First-principles data

When NaLa2FeO6 (R-3) is calculated with r2SCAN meta-GGA, the volume per atom is 12.3 Å3/atom.

We ran r2SCAN meta-GGA on Co3NiSi4 (R3) (6 GPa) and found that its volume per atom is 10.4 Å3/atom.

We ran MACE-MPA-0 (machine-learned potential) on LaYAl2O6 (R32) (-2.4% isotropic strain within the (0001) plane) and found that its volume per atom is 10.4 Å3/atom.

We ran SevenNet-l3i5 (machine-learned potential) on B2 NiMn and found that its volume per atom is 12.4 Å3/atom. Experiment gives it a volume of 13.23 Å³/atom (diffraction).

We ran rev-vdW-DF2 on HfSi4C3Ge2 (R3m) and found that its volume per atom is 14.3 Å3/atom.

When InBSb2 (R3m) is calculated with PET-MAD-S 1.6 (machine-learned potential), the volume per atom is 25.7 Å3/atom.

When RuSe2 (Pa-3) is calculated with optB88-vdW, the volume per atom is 18.2 Å3/atom. In experiments on it, the volume is 17.42 Å³/atom (diffraction).

We ran DFT (PBEsol) on MgZrRuIn (P4mm) (uniaxially strained by -1.5% along [110]) and found that its volume per atom is 18.7 Å3/atom.

We ran PET-OMat-S (machine-learned potential) on Zr3Mo4CrN8 (P3m1) and found that its volume per atom is 10.8 Å3/atom.

When MgZnGe2O6 (R3) (-1% isotropic strain within the (0001) plane) is calculated with MACE-MPA-0 (machine-learned potential), the volume per atom is 10.1 Å3/atom.

We ran DFT (PBEsol) on InAl3P2As2 (Pmm2) (-1.5% isotropic strain within the (010) plane) and found that its volume per atom is 22.4 Å3/atom.

When rock-salt HfN (Fm-3m) (at 3 GPa) is calculated with DFT (PBE), the volume per atom is 11.6 Å3/atom. Measurements on HfN (Fm-3m) at ambient pressure find a volume of 11.53 Å³/atom (diffraction).